DFT results

With PBEsol+DMFT, we obtain for CrO2Sn (P6_3/mmc) a calculated band gap of 0.0 eV. With r²SCAN+D3(BJ)-ATM, we obtain for A15 Nb3Sn (Pm-3n) (+1.6% uniaxial strain along [001]) a calculated band gap of 0.0 eV. When unstrained Nb3Sn (A15, Pm-3n) is measured, the band gap is 0 eV (a metal, no gap). With r2SCAN meta-GGA, we obtain for Ba3In2O6 (I4/mmm) (+1% uniaxial strain along [110]) a calculated band gap of 1.3 eV. Measurements on unstrained Ba3In2O6 (tetragonal, I4/mmm) find a band gap of 2.8 eV (powder). Calculations on Al4NiPdRu4 (Amm2) (-0.5% uniaxial strain along [001]) with WC yield a calculated band gap of 0.0 eV. With HSE06 hybrid DFT, we obtain for NbS4Sc (C2/m) a calculated band gap of 1.3 eV. With HSE06 hybrid DFT, we obtain for CGa2 (P-3m1) a calculated band gap of 0.0 eV. Calculations on CdNSc3 (Pm-3m) (on the lattice of MgSc3N) with HSE06 hybrid DFT yield a calculated band gap of 0.0 eV. Calculations on HfS6Ti (Pm) with HSE06+D3 yield a calculated band gap of 1.4 eV. Calculations on AgCdCuGeS2Te2 (C2) with HSE06 hybrid DFT yield a calculated band gap of 0.7 eV. Calculations on F5K4Tl (I4) (on the lattice of Rb4TlF5) with WC yield a calculated band gap of 4.4 eV. Calculations on AsBa2Cs2Sb (P4mm) (at 0.5 GPa) with DFT-LDA yield a calculated band gap of 0.9 eV. With CAM-B3LYP, we obtain for CuN2P (I-42d) (-1.6% biaxial strain in the (110) plane) a calculated band gap of 6.5 eV. With DSH, we obtain for AsH2O6PZr (P3m1) a calculated band gap of 8.4 eV. With r²SCANh, we obtain for GaN4Sc3 (I4/mmm) a calculated band gap of 1.6 eV. Calculations on Mg5S2Te4Zn (P3m1) (+2.4% biaxial strain in the (0001) plane, other dimensions held) with HSE06 hybrid DFT yield a calculated band gap of 2.4 eV. With MS-PBEl, we obtain for NiSiZn2 (P6_3/mmc) a calculated band gap of 0.0 eV. With PBEsol+SOC, we obtain for Al2AsGaP2 (P3m1) (+2.25% biaxial strain in the (0001) plane) a calculated band gap of 1.2 eV. Calculations on BeSe5Zn4 (I-4m2) with r2SCAN meta-GGA yield a calculated band gap of 2.2 eV. Calculations on FrO2Sc (P6_3/mmc) with HSE03+SOC yield a calculated band gap of 3.3 eV. Calculations on Br2INa (R-3m) with DD-RSH-CAM yield a calculated band gap of 3.3 eV. With HSE06 hybrid DFT, we obtain for CaCu2Pb2Sc (P-3m1) (+1% biaxial strain in the (0001) plane) a calculated band gap of 0.0 eV. Calculations on Zr2InC (R3m) with mBEEF yield a calculated band gap of 0.0 eV. Calculations on AuPd5As (P4/mmm) with r2SCAN meta-GGA yield a calculated band gap of 0.0 eV. With PBEsol+U, we obtain for Fr2I5MoO (I4mm) (-3% uniaxial strain along [110]) (remark: not the ground state) a calculated band gap of 1.6 eV. Calculations on GaNb (Cmmm) with DFT-LDA yield a calculated band gap of 0.0 eV. Calculations on C4Mo2TaV (R-3m) with HSE06 hybrid DFT yield a calculated band gap of 0.0 eV. Calculations on Al5As3Sb2 (Cm) with B1WC yield a calculated band gap of 1.7 eV. Calculations on ScTe (P-6m2) with rSCAN yield a calculated band gap of 0.0 eV. Calculations on La2NiZn (Amm2) with r²SCAN+SOC yield a calculated band gap of 0.0 eV. Calculations on MoSi2Zr (P2_1/m) with HSE06 hybrid DFT yield a calculated band gap of 0.0 eV. Calculations on AgAu2Zn (P4/mmm) (at 16 GPa) with HSE06 hybrid DFT yield a calculated band gap of 0.0 eV. Calculations on CsTlI2 (R3m) with HSE06 hybrid DFT yield a calculated band gap of 3.8 eV.